compound, space group, case, theory, remark, result, observed
L12 Ag3Au, Pm-3m, on the lattice of Ag3In, RPBE, -, ⟨vF⟩ 10.26 10⁵ m/s, -
tetragonal titanium(II) hydride, -, at 6 GPa, GGA-PBEsol, doubtful, ⟨vF⟩ 2.669 10⁵ m/s, -
D022 VAl3, I4/mmm, -, GGA-PBE, -, ⟨vF⟩ 2.159 10⁵ m/s, -
orthorhombic CaSn, Cmcm, -, optB88-vdW, doubtful, ⟨vF⟩ 3.950 10⁵ m/s, -
nickeline (nickel monoarsenide), P6_3/mmc, -1% biaxial strain in the (0001) plane, revPBE, doubtful, ⟨vF⟩ 5.263 10⁵ m/s, -
cubic CuPt3, Pm-3m, on the lattice of Au3Cu, GGA-PBE, -, ⟨vF⟩ 3.306 10⁵ m/s, -
L12 LaPd3, Pm-3m, -, GGA-PBE, -, ⟨vF⟩ 7.220 10⁵ m/s, -
hexagonal close-packed zinc metal, -, -1.2% biaxial strain in the (0001) plane, GGA-PBEsol, -, ⟨vF⟩ 13.82 10⁵ m/s; direction-averaged Drude plasma frequency 9.307 eV; Drude plasma frequency for light polarized in the basal plane 8.470 eV; c-axis Drude plasma frequency 10.79 eV; orientation-averaged ρλ product 9.057 10⁻¹⁶ Ω m²; product of resistivity and electron mean free path in the ab plane 10.45 10⁻¹⁶ Ω m², "unstrained Zn (P63/mmc): plasma energy 10.01 eV, plasma energy 10 eV"
hcp Mg, P63/mmc, +0.5% biaxial strain in the (0001) plane, r2SCAN meta-GGA, doubtful, ⟨vF⟩ 9.240 10⁵ m/s, -
hcp lanthanum metal, -, -, PBEsol+SOC, doubtful, ⟨vF⟩ 2.825 10⁵ m/s, -
TaNbN2, P4/mmm, on the lattice of TaNbC2, DFT-LDA, doubtful, ⟨vF⟩ 8.075 10⁵ m/s, -
tetragonal Ag2CuSn, I-4m2, -, PBE+D3, doubtful, ⟨vF⟩ 9.496 10⁵ m/s, -
cubic SiW, Pm-3m, -, r2SCAN meta-GGA, doubtful, ⟨vF⟩ 4.685 10⁵ m/s, -
B2 cobalt monoaluminide, Pm-3m, +0.75% uniaxial strain along [110], r2SCAN meta-GGA, doubtful, ⟨vF⟩ 2.936 10⁵ m/s, -
cubic CdIn2, Fm-3m, -, WC, doubtful, ⟨vF⟩ 13.14 10⁵ m/s, -
NaSn, P4/mmm, on the lattice of NaBi, GGA-PBEsol, -, ⟨vF⟩ 9.794 10⁵ m/s, -
hexagonal Ag2TaTi, P-6m2, on the lattice of TiTaCu2, GGA-PBEsol, doubtful, ⟨vF⟩ 2.950 10⁵ m/s, -
Ag, Fm-3m, -, r2SCAN meta-GGA, -, ⟨vF⟩ 14.68 10⁵ m/s; direction-averaged Drude plasma frequency 9.335 eV; orientation-averaged ρλ product 8.500 10⁻¹⁶ Ω m², "plasma energy 9 eV (approximate, Drude plasma energy)"
AuCu3-type In3Y, -, at 6 GPa, GGA-PBE, doubtful, ⟨vF⟩ 6.976 10⁵ m/s, -
cubic elemental barium, Im-3m, -, PBEsol+SOC, doubtful, ⟨vF⟩ 3.540 10⁵ m/s, -
L11 CuPt, R-3m, at 15 GPa, GGA-PBEsol, -, ⟨vF⟩ 7.810 10⁵ m/s; direction-averaged Drude plasma frequency 7.356 eV; Drude plasma frequency for light polarized in the basal plane 8.212 eV; c-axis Drude plasma frequency 5.239 eV; orientation-averaged ρλ product 7.830 10⁻¹⁶ Ω m²; product of resistivity and electron mean free path in the ab plane 6.415 10⁻¹⁶ Ω m², -
hexagonal yttrium dicarbide, P6/mmm, on the lattice of YB2, r2SCAN+SOC, doubtful, ⟨vF⟩ 7.042 10⁵ m/s, -
ω-titanium, -, at 6 GPa, GGA-PBEsol, -, ⟨vF⟩ 2.505 10⁵ m/s; polycrystalline shear modulus in the Voigt-Reuss-Hill approximation 67.96 GPa; Young's modulus (Voigt–Reuss–Hill average) 175.5 GPa; second-order elastic constant C11 231.1 GPa; second-order elastic constant C12 105.9 GPa; second-order elastic constant C13 74.08 GPa, "Ti (P6/mmm) at ambient pressure: shear modulus 60 GPa (polycrystal, resonant ultrasound), Young's modulus 152 GPa (polycrystal, resonant ultrasound), C11 178.9 GPa (300 K, measured polycrystal stiffness), C12 90.2 GPa (300 K, measured polycrystal stiffness), C13 60.8 GPa (300 K, measured polycrystal stiffness)"
orthorhombic PbSr, Cmcm, -, LAK, doubtful, ⟨vF⟩ 4.519 10⁵ m/s, -